Calculated properties

formula, space group, case, theory, remark, net magnetic moment [μB per atom], experiment
Ba4CaCr5O15, P4/m, -, PBE+U, -, 0.40, -
AuMnVF6, P42nm, -, PBE+U, -, 0.78, -
Ba2Mn3As2O2, I-4m2, "ε_[110] = -3%, uniaxial", HSE06, -, 0.54, -
EuCdZnP2, P3m1, +3% isotropic strain within the (11-20) plane, PW91, -, 1.40, -
MnRhIn2, Fm-3m, P = 3 GPa, LDA, -, 0.88, -
Sb2RuFeO6, R3, -, RPBE, -, 0.38, -
CrNb3N4, R-3m, -, PBE, doubtful, 0.29, -
B2 iron monoaluminide, -, -, PBE, -, 0.36, -
PrY, R-3m, -, r²SCAN, not the ground state, 1.38, -
Ba3ZrOsO7, I4mm, -, optB88-vdW, -, 0.01, -
Co2Pd, P-3m1, "ε_[0001] = -0.75%, uniaxial", PBEsol, -, 1.27, -
CdI2-type FeBr2, P-3m1, -, r2SCAN+rVV10, -, 0.00, "saturation moment per atom 1.416 μB (in a saturating field, 4.2 K, magnetization above the metamagnetic transition at 3.15 T)"
MoFeSn, P63/mmc, -1% isotropic strain within the (0001) plane, SCAN, -, 0.00, -
LuCo4Ni, P-6m2, -, PBE, -, 0.99, -
Li2Cr3VO8, C2/m, -, r²SCAN, -, 0.21, -
RuFeCoSi, F-43m, -, revPBE, -, 1.14, "saturation moment per atom 1.2 μB (5 K, isothermal magnetisation)"
TiCr2NbO8, Cmmm, at 4 GPa, PBE, -, 0.42, -
CaLa2FeO6, R-3, "ε_[0001] = -0.5%, uniaxial", PBE+U, -, 0.40, -
MgCr2O4, I41/amd, -, revPBE, -, 0.00, -
Mn2PBr, R-3m, cell parameters taken from Mn2PCl, PBEsol, -, 0.00, -
NdS, Fm-3m, +1.2% uniaxial strain along [001], PBE, -, 1.83, -
Ca3CrN3, P63/m, at 5 GPa, PBE, -, 0.12, -
ZrVSe4, Pc, -, HSEsol, -, 0.17, -
Ni6AuHg, P-6m2, +0.75% isotropic strain within the (11-20) plane, PBEsol, -, 0.30, -
Lu2FeAl3, R-3m, -, r2SCAN+rVV10, -, 0.42, -
Re2O4Cl5, P1, +1.5% biaxial strain in the (001) plane, rev-vdW-DF2, -, 0.09, -
Fe4AsPCl2, P4mm, -, PBE+D3(BJ), -, 1.11, -
WV2MoO10, -, "atomically thin sheet, strained -0.5% along both in-plane axes", PBE, -, 0.14, -
Co2PtPd3Ni6, Pmm2, -, vdW-DF2, -, 0.75, -
BaMnS3, P63/mmc, spins alternating (0001) planes, HSE06, -, 0.00, -
gadolinium monobismuthide, Fm-3m, +0.8% isotropic strain within the (111) plane, r2SCAN+D4, -, 3.50, -
TiHf2NbO8, Cmm2, -, r²SCAN, -, 0.08, -